Q: What does PBE give for a neutral V_{N} center in AlBN2 (space group #115) (supercell of 32 atoms)?
A: The average outward breathing displacement of the defect's nearest neighbours is 0.022 Å and the largest host-atom relaxation distance is 0.271 Å.

Task: estimate the PBE result for a (110)-oriented surface of NiCoSi (space group #216) (thickness t = 3.8 Å).
Answer: E_surf 1.59 J/m^2

Task: estimate the PBEsol result for Ti4PbSrBa2O12 (space group #8).
Answer: enthalpy of mixing ΔH_mix from the Cm end members BaSrTi2O6 and BaPbTi2O6 0.386 meV per atom

Task: estimate the PBE result for a (110)-oriented surface of NiCo2Fe3 (space group #123) (thickness t = 6.1 Å).
Answer: nearest-neighbor distance averaged over all atoms 2.408 Å, slab thickness between the outermost nuclei 4.160 Å and minimum atomic pair distance r_min 2.352 Å

Task: estimate the PET-OMat-S (machine-learned potential) result for an In_{Zn} center in AlGaZnO4 (space group #74) (1-in-4 replacement).
Answer: energy of substitution 1.97 eV

Q: What does PW91 give for a (110)-oriented surface of face-centered cubic gold (thickness t = 4.3 Å)?
A: The density of states within about 0.2 eV of the Fermi energy is 0.384 states/eV per atom.

Task: estimate the r2SCAN result for diamond cubic silicon (space group #227).
Answer: calculated band gap 0.81 eV
Experimentally, Si (Fd-3m) has a band gap of 1.1 eV (crystalline).

Task: estimate the PET-OMAD-S (machine-learned potential) result for a (110)-oriented surface of TaAgS3 (space group #63) (thickness t = 6.5 Å).
Answer: E_surf 0.88 J/m^2

Q: What does PBEsol give for 1T-MnLi2O2?
A: The largest atomic spin magnetic moment is 4.146 Bohr magnetons.

Q: What does r²SCAN+SOC give for a W_{Nb} center in MoNbN2 (space group #25) (1-in-8 replacement)?
A: The density of states within about 0.4 eV of the Fermi energy is 0.404 states/eV per atom.

Task: estimate the PBEsol result for a (001)-oriented surface of FeRbS2 (space group #15) (thickness t = 4.8 Å).
Answer: total magnetic moment per atom 0.73 μB per atom

Q: What does r²SCAN+rVV10 give for a two-dimensional (2D) nanosheet of iridium(III) bromide (space group #12) (2L)?
A: The ionization energy is 5.97 eV.

Q: What does PBEsol give for Mn3MgF8 (space group #71)?
A: The largest atomic spin magnetic moment is 4.189 Bohr magnetons.

Task: estimate the rev-vdW-DF2 result for a two-dimensional (2D) nanosheet of Cr3InO4Cl4 (space group #42) (2L).
Answer: total magnetic moment per atom 0.75 μB per atom

Q: What does PBE0@PBE give for a sheet of WSSe (space group P-3m1) (5 layers)?
A: The calculated minimum direct band gap is 2.873 eV.
In experiments on WSSe (alloy, P63/mmc), the optical gap is 1.77 eV (1 layer, micro-photoluminescence peak).

Q: What does PBE give for a (100)-oriented surface of ordered Mg0.6Zn0.4O (space group #12) (thickness t = 8.6 Å) (remark: doubtful: it includes the strain energy of another functional's geometry)?
A: The E_surf is 2.62 J/m^2.